Computed values

r2SCAN predicts that rhombohedral Hf2BSe (R-3m) has a number of electrons in occupied 5d states per Hf atom of 2.9, a normalized first moment of the occupied Hf 5d projected density of states about EF of -3.25 eV, a number of electrons in occupied 2p states per B atom of 2.7, a normalized first moment of the occupied B 2p projected density of states about EF of -2.35 eV, a number of electrons in occupied 4p states per Se atom of 4.6 and a normalized first moment of the occupied Se 4p projected density of states about EF of -4.76 eV.
r2SCAN gives tetragonal Sc2CoRh (P4/mmm) a Co NQCC (absolute value) of 4.60 MHz, a highest nuclear quadrupole resonance frequency of cobalt of 0.986 MHz and an electric field gradient (EFG) Vzz at rhodium nuclei of -0.03 ×10²¹ V/m².
HSE06 predicts that Lu2Mo3O12 (P-421m) has a computed minimum direct energy gap of 5.02 eV and a computed Eg^SOC of 4.95 eV.
HSE06 predicts that triclinic BOS (P1) has a computed bandgap energy of 2.18 eV.
r2SCAN predicts that Hf2ZrNiCu2Ga3 (Amm2) has a reflectivity at 450 nm of 52 %, a reflectivity at 550 nm of 50 %, a reflectivity at 633 nm of 53 % and a reflectivity at 650 nm of 54 %.
r2SCAN gives tetragonal Ca2PtZn (P4/mmm) a ħω_p of 5.64 eV, a square root of the mean-square Fermi velocity of 7.50 ×10⁵ m/s, an electrical resistivity times electron MFP of 12.3 ×10⁻¹⁶ Ω m², a lowest Drude plasma frequency of 5.34 eV, a largest principal plasma frequency of 6.20 eV and a resistivity × MFP along the best axis of 10.1 ×10⁻¹⁶ Ω m².
r²SCAN shifted to the HSE06 gap gives NaLi2Np3S6 (C2/m) a computed absorption edge offset above Eg of 0.31 eV, a threshold energy for direct absorption of 10 per micrometer of 1.56 eV, an α at 589 nm (direct transitions only) of 30 per μm and an ideal solar cell efficiency for a 0.5 μm thick absorber with direct absorption only of 20.7 %.
r²SCAN+rVV10 predicts that C12H23BrO3 (P-1) has a volume per atom of 8.4 Å3/atom.
r2SCAN predicts that hexagonal La3CoIn3Ge2 (P-62m) has an incompressibility of 69 GPa.
r2SCAN predicts that monoclinic Cu8GaAl2 (C2/m) has an Al NQCC (absolute value) of 1.08 MHz and a highest nuclear quadrupole resonance frequency of aluminum of 0.305 MHz.
r2SCAN predicts that La3Ir2Si4 (C2/m) has a reflectivity at 450 nm of 43 %, a reflectivity at 550 nm of 48 %, a reflectivity at 633 nm of 50 % and a reflectivity at 650 nm of 49 %.
r2SCAN gives cubic ScZrIrPt (F-43m) a second-order elastic constant C11 of 191 GPa, a second-order elastic constant C12 of 165 GPa and a second-order elastic constant C44 of 56.7 GPa.
r²SCAN+rVV10 gives Cs3NaAg2Bi2 (Pm) a ΔEf of -0.37 eV atom⁻¹.
r2SCAN predicts that CuAs2O4 (P42/mbc) has a spontaneous magnetization of 0.11 T. Experimentally, it has a saturation moment per atom of 0.15 μB (tetragonal trippkeite (schafarzikite type), 1.85 K, SQUID magnetization).
r2SCAN predicts that NiPtZnIn (F-43m) has a number of electrons in occupied 3d states per Ni atom of 9.0, a normalized first moment of the occupied Ni 3d projected density of states about EF of -1.51 eV, a number of electrons in occupied 5d states per Pt atom of 9.2, a normalized first moment of the occupied Pt 5d projected density of states about EF of -3.75 eV, a number of electrons in occupied 3d states per Zn atom of 10 and a normalized first moment of the occupied Zn 3d projected density of states about EF of -7.58 eV.
r²SCAN+rVV10 predicts that monoclinic NH4B11O16(OH)2 (C2/c) has an average partial charge on nitrogen by Bader partitioning of -1.16 e, an average partial charge on hydrogen by Bader partitioning of 0.55 e, an average partial charge on boron by Bader partitioning of 2.43 e and an average partial charge on oxygen by Bader partitioning of -1.61 e.